Q: What does vdW-DF-cx give for B2 MgAg in Pm-3m, no. 221?
A: The second-order elastic constant C33 is 88.3 GPa, the second-order elastic constant C44 is 53.2 GPa and the second-order elastic constant C66 is 53.2 GPa.
Experiment gives it a C44 of 47.55 GPa (single crystal, 300 K, ultrasonic pulse-echo).

Task: estimate the r2SCAN+rVV10 result for NaCl-type LaTe.
Answer: second-order elastic constant C33 155 GPa, second-order elastic constant C44 9.2 GPa and second-order elastic constant C66 9.2 GPa

Q: What does r2SCAN meta-GGA give for CoSb3 in Im-3?
A: The second-order elastic constant C33 is 200 GPa, the second-order elastic constant C44 is 57.3 GPa and the second-order elastic constant C66 is 57.3 GPa.

Task: estimate the DFT-LDA result for BiCuOSe in P4/nmm, no. 129.
Answer: second-order elastic constant C33 110 GPa, second-order elastic constant C44 35.2 GPa and second-order elastic constant C66 48.1 GPa

Task: estimate the BEEF-vdW result for HoPO4 in I41/amd.
Answer: second-order elastic constant C33 354 GPa, second-order elastic constant C44 72.5 GPa and second-order elastic constant C66 18.9 GPa

Task: estimate the AM05 result for spinel NiCr₂O₄ in Fd-3m, no. 227.
Answer: second-order elastic constant C33 234 GPa, second-order elastic constant C44 52.7 GPa and second-order elastic constant C66 52.7 GPa
In the lab, it shows a C44 of 83.5 GPa (spinel).

Task: estimate the r2SCAN meta-GGA result for Cs in Im-3m, no. 229.
Answer: second-order elastic constant C33 2.2 GPa, second-order elastic constant C44 1.2 GPa and second-order elastic constant C66 1.2 GPa
As measured, it has a C44 of 1.44 GPa (bcc, single crystal, 280 K).

Q: What does AM05 give for rutile NiF2 in P42/mnm?
A: The second-order elastic constant C33 is 207 GPa, the second-order elastic constant C44 is 41.0 GPa and the second-order elastic constant C66 is 93.1 GPa.
In the lab, it shows a C33 of 220.8 GPa (300 K, ultrasonic pulse superposition), a C44 of 46.5 GPa (300 K, ultrasonic pulse superposition) and a C66 of 99.4 GPa (300 K, ultrasonic pulse superposition).

Q: What does SCAN give for NaCl-type SrO?
A: The second-order elastic constant C33 is 198 GPa, the second-order elastic constant C44 is 56.8 GPa and the second-order elastic constant C66 is 56.8 GPa.
Experimentally, SrO (Fm-3m) has a C44 of 56 GPa (single crystal, single-crystal ultrasonics).

Task: estimate the r2SCAN0 result for YAG (Y₃Al₅O₁₂).
Answer: second-order elastic constant C33 355 GPa, second-order elastic constant C44 121 GPa and second-order elastic constant C66 121 GPa
In the lab, Y3Al5O12 (Ia-3d) shows a C44 of 115 GPa (cubic).

Task: estimate the r2SCAN+D4 result for tetragonal CsPb₂Br₅ in I4/mcm, no. 140.
Answer: second-order elastic constant C33 17.4 GPa, second-order elastic constant C44 10.0 GPa and second-order elastic constant C66 16.8 GPa

Task: estimate the r2SCAN+rVV10 result for sinoite (Si₂ON₂).
Answer: second-order elastic constant C33 335 GPa, second-order elastic constant C44 144 GPa and second-order elastic constant C66 78.3 GPa

Q: What does vdW-DF-cx give for m-ZrO₂?
A: The second-order elastic constant C33 is 214 GPa, the second-order elastic constant C44 is 91.0 GPa and the second-order elastic constant C66 is 133 GPa.

Q: What does optB86b-vdW give for rock-salt HfN in Fm-3m?
A: The second-order elastic constant C33 is 626 GPa, the second-order elastic constant C44 is 115 GPa and the second-order elastic constant C66 is 115 GPa.
When HfN (Fm-3m) is measured, the C44 is 150 GPa (rock salt).

Q: What does PBE+D3 give for smithsonite (ZnCO₃)?
A: The second-order elastic constant C33 is 150 GPa, the second-order elastic constant C44 is 40.6 GPa and the second-order elastic constant C66 is 65.7 GPa.

Task: estimate the DFT-LDA result for chalcopyrite CuGaSe₂.
Answer: second-order elastic constant C33 105 GPa, second-order elastic constant C44 45.7 GPa and second-order elastic constant C66 46.4 GPa